Q: What does DFT-PBEsol give for Ru2IrAg in Pmm2, #25 (-0.5% biaxial strain in the (001) plane)?
A: The V/N is 14 Å³ per atom.

Q: What does DFT-PBEsol give for Ca3Mn2O7 in Cmcm, #63?
A: The electron effective mass is 1.11 m₀.

Task: estimate the DFT-PBEsol result for Ni2Cu2N in P4/mmm, #123 (-0.8% uniaxial strain along [110]).
Answer: mean strain normal to the load axis 0.290 %

Task: estimate the DFT-PBEsol result for PtAg3 in Pm-3m, #221 (+0.75% biaxial strain in the (001) plane).
Answer: V/N 16 Å³ per atom

Task: estimate the DFT-PBEsol result for Li2RhAl in F-43m, #216 (+1.2% uniaxial strain along [110]).
Answer: V/N 13 Å³ per atom
In experiments on unstrained Li2RhAl (F-43m), the volume is 13.57 Å³/atom (diffraction).

Q: What does DFT-PBEsol give for Ge2SiC in R3m, #160 (at 8 GPa)?
A: The V/N is 14 Å³ per atom.

Task: estimate the DFT-PBE result for ZrTi2N3 in Immm, #71 (+0.5% biaxial strain in the (010) plane).
Answer: lattice constant a 3.108 angstrom, b 4.381 angstrom, cell parameter along the c axis 9.333 angstrom, ρ 5.984 g cm⁻³, mean nearest-neighbour (NN) spacing 2.144 angstrom and smallest first-neighbour distance of zirconium 2.190 angstrom

Q: What does DFT-PBE give for ScLuO3 in I4/mcm?
A: The V/N is 14 Å³ per atom.

Task: estimate the PET-OMAD-S+D3(BJ) (machine-learned potential) result for Cd4Hg2SeS5 in P3m1, #156 (+1.5% biaxial strain in the (11-20) plane).
Answer: V/N 25 Å³ per atom

Task: estimate the DFT-PBE result for ZnTiCO in R3m (+0.5% biaxial strain in the (10-10) plane).
Answer: lattice constant a 3.410 angstrom, cell parameter along the c axis 15.31 angstrom, ρ 4.542 g cm⁻³, mean nearest-neighbour (NN) spacing 1.927 angstrom, smallest first-neighbour distance of oxygen 2.021 angstrom and longest O–neighbour distance in the first coordination sphere 2.026 angstrom

Q: What does EAM (force field) give for TiWAl6 in C2/m, #12 (+1.5% uniaxial strain along [010]) (remark: doubtful: it relaxed to a cell whose proportions differ from the given one's by over 8%)?
A: The V/N is 17 Å³ per atom.

Task: estimate the DFT-PBEsol result for WHfCN in R3m, #160.
Answer: near-Fermi-level density of states (DOS, window half-width ≈ 0.2 eV) 0.300 states/eV per atom and avg. Fermi velocity v_F 6.717 10⁵ m/s

Task: estimate the DFT-PBEsol result for PbZnTe2 in R-3m, #166.
Answer: near-Fermi-level density of states (DOS, window half-width ≈ 0.2 eV) 0.216 states/eV per atom and avg. Fermi velocity v_F 6.171 10⁵ m/s

Task: estimate the WC result for Ni2PdIn3 in Cmmm, #65.
Answer: calculated band gap 0.0 eV

Task: estimate the PW91 result for ZnMn2Se4 in Fd-3m.
Answer: magnetic moment 1.1 μ_B/atom

Task: estimate the r²SCAN+D3(BJ) result for AgSn in P63/mmc, #194 (remark: doubtful: it includes the strain energy of another functional's geometry).
Answer: formation energy 0.1 eV per atom

Q: What does DFT-PBE give for V2NbTa2C5 in Immm (-1.2% uniaxial strain along [010])?
A: The lattice constant a is 3.100 angstrom, the b is 4.330 angstrom, the cell parameter along the c axis is 15.47 angstrom, the ρ is 9.860 g cm⁻³, the mean nearest-neighbour (NN) spacing is 2.163 angstrom and the smallest first-neighbour distance of vanadium is 2.157 angstrom.

Q: What does DFT-PBE give for Sr2ZrSnO6 in I4/m (at 6 GPa)?
A: The electron effective mass is 0.52 m₀.

Q: What does hybrid DFT (HSE06) give for rock-salt ScN in Fm-3m, #225?
A: The calculated band gap is 0.9 eV.
In the lab, ScN (Fm-3m) shows a band gap of 0.9 eV.

Task: estimate the PET-OMat-S (machine-learned potential) result for ordered Ta0.5Nb0.5C in Pmm2, #25 (remark: without LO-TO splitting).
Answer: maximum zone-center phonon frequency (no LO-TO splitting) 553 cm^-1

Q: What does DFT (r2SCAN) give for zinc-blende LiF?
A: The formation energy is -3.2 eV per atom.
When LiF (Fm-3m) is measured, the formation enthalpy is -616 kJ/mol (298 K).

Q: What does PBE+D3(BJ) give for As2Te3 in C2/m, #12 (remark: without LO-TO splitting)?
A: The maximum zone-center phonon frequency (no LO-TO splitting) is 190 cm^-1.
Measurements on As2Te3 (C2/m) find a highest zone-centre phonon of 200 cm⁻¹ (alpha, monoclinic, powder, 300 K, Raman spectroscopy).

Q: What does PW91 give for HfVO4 in Cmmm?
A: The near-Fermi-level density of states (DOS, window half-width ≈ 0.2 eV) is 0.500 states/eV per atom, the spin polarisation of the electronic states near the Fermi level is 99.99 % and the maximum spin magnetic moment on a single atom is 0.909 Bohr magnetons.

Q: What does DFT-PBE give for TiVS4 in P-3m1, #164?
A: The near-Fermi-level density of states (DOS, window half-width ≈ 0.2 eV) is 0.439 states/eV per atom, the spin polarisation of the electronic states near the Fermi level is 5.96 % and the maximum spin magnetic moment on a single atom is 0.501 Bohr magnetons.

Q: What does rSCAN give for an atomically thin sheet of CdSe (remark: without LO-TO splitting)?
A: The maximum zone-center phonon frequency (no LO-TO splitting) is 213 cm^-1.

Task: estimate the DFT-PBEsol result for TiSiC2 in P3m1, #156.
Answer: lattice constant a 3.183 angstrom, cell parameter along the c axis 21.19 angstrom, ρ 3.570 g cm⁻³ and mean nearest-neighbour (NN) spacing 1.931 angstrom

Q: What does PET-OMat-S (machine-learned potential) give for NaVO2 in C2/m, #12?
A: The V/N is 11 Å³ per atom.

Q: What does DFT (LDA) give for GeSi2N4 in P21/m, #11?
A: The V/N is 11 Å³ per atom.

Task: estimate the DFT-PBE result for a sheet of BiSbSe3 (-2% uniaxial strain along a shortest lattice vector).
Answer: strain energy 2.435 meV atom⁻¹ and uniaxial stress (tension positive) -1.312 N/m

Q: What does PBEsol+D3(BJ) give for Al2Te3 in R3?
A: The directionally averaged hole effective mass (harmonic mean) is 0.386 m₀.

Q: What does DFT-PBE give for BaSrTi2O6 in I4mm, #107?
A: The lattice constant a is 5.605 angstrom.

Task: estimate the MACE-MPA-0 (machine-learned potential) result for Ca3Zn2O5 in R-3m, #166.
Answer: stiffness matrix element C44 48.82 GPa